Compound & Symmetry & System & Theory & Remark & Result & experimental value \\
\hline
ZrTiO$_{4}$ & I$\bar{4}$m2, no. 119 & [110] axis strained uniaxially by -0.5% & SevenNet-l3i5 (machine-learned potential) & - & volume 13 Å³/atom & - \\
Co$_{3}$Pd & Imm2, no. 44 & [100] axis strained uniaxially by -2% & PBEsol & - & volume 11 Å³/atom & - \\
wurtzite AlP & P6$_{3}$mc, no. 186 & - & WC & - & orientationally averaged effective hole mass (harmonic average) 0.435 m₀; G$_{H}$ 44.13 GPa; Hill-averaged Young's modulus 113.3 GPa; elastic constant C$_{11}$ 152.4 GPa; elastic constant C$_{12}$ 61.50 GPa & - \\
BP & P6$_{3}$/mmc, no. 194 & - & r2SCAN+rVV10 & - & volume 16 Å³/atom & BP (F-43m): volume = 11.77 Å³/atom (diffraction) \\
WMo$_{3}$S$_{12}$ & Pm, no. 6 & - & LDA & - & effective mass of electrons 2.37 m₀ & - \\
CuPt-ordered InGaSb$_{2}$ & - & ε$_{biax}$ = -0.75% in the (0001) plane & PET-OMat-S (machine-learned potential) & - & lowest optical-branch frequency at the BZ center (negative for an imaginary mode) 31.40 cm⁻¹ & - \\
Ba2MnS3 & P-6 & - & SevenNet-0 (machine-learned potential) & doubtful: it relaxed to a cell whose proportions differ from the given one's by over 8% & volume 38 Å³/atom & Ba2MnS3 (Pnma): volume = 26.93 Å³/atom (diffraction) \\
TiNi$_{15}$Al$_{4}$ & P4/mmm, no. 123 & +1.5% biaxial strain parallel to (110), zero out-of-plane strain & EAM (force field) & - & strain-induced change in total energy 4.288 meV atom⁻¹; average in-plane stress (σ$_{xx}$ + σ$_{yy}$)/2 (tensile > 0) 3.543 GPa & - \\